First-principles data

formula & system & functional & elastic stiffness constant C$_{44}$ [GPa] & ν$_{VRH}$ & polycrystalline P-wave velocity [km/s] & transverse wave speed c$_{T}$ in a polycrystalline solid [km/s] & Debye temperature from elastic constants [K] & experimental value \\
\hline
cubic columbium carbide & at the lattice parameters of NbN & PBE & 176.6 & 0.240 & 9.044 & 5.289 & 790.2 & unstrained NbC (Fm-3m): Poisson's ratio = 0.227, Debye temperature = 790 K (calorimetric, T³ term of the low-temperature heat capacity); unstrained NbC (rock salt, Fm-3m): C44 = 150 GPa (single crystal) \\